Calculated properties

Task: estimate the GGA-PBEsol result for orthorhombic Ta6NiPt3 (Amm2) (-0.75% (100) biaxial strain).
Answer: mean atomic volume 16 Å³/atom

Task: estimate the GFN1-xTB (tight binding) result for h-BN (P63/mmc).
Answer: mean atomic volume 9 Å³/atom
In the lab, it shows a volume of 9.04 Å³/atom (diffraction).

Q: What does PET-OMat-S+D3(BJ) (machine-learned potential) give for YScIn2N4 (P2/m) (+1.2% biaxial strain in the (001) plane)?
A: The mean atomic volume is 13 Å³/atom.

Q: What does GGA-PBEsol give for trigonal Li2TiF6 (P-31m)?
A: The mean atomic volume is 10 Å³/atom.
When Li2TiF6 (P42/mnm) is measured, the volume is 10.64 Å³/atom (diffraction).

Task: estimate the PET-MAD-S 1.6 (machine-learned potential) result for tetragonal TiCd2 (P4/nmm).
Answer: mean atomic volume 20 Å³/atom

Q: What does BLYP give for MgCrO2 (P4/mmm) (remark: not the ground state)?
A: The mean atomic volume is 10 Å³/atom.

Task: estimate the r²SCAN result for ZrAs (P63/mmc) (started as NiAs type).
Answer: mean atomic volume 21 Å³/atom

Task: estimate the GGA-PBEsol result for orthorhombic NbRh2Zn (Immm).
Answer: mean atomic volume 14 Å³/atom